{"compound": "Pd5Zn3", "space_group": "Cmmm", "system": "-1.5% biaxial strain in the (010) plane", "method": "PBEsol", "volume per atom [A^3/atom]": 14}
{"compound": "Sr3SiO", "space_group": "Pnma", "method": "PET-OMAD-S (machine-learned potential)", "volume per atom [A^3/atom]": 25, "lab value": "volume 25.54 Å³/atom (diffraction)"}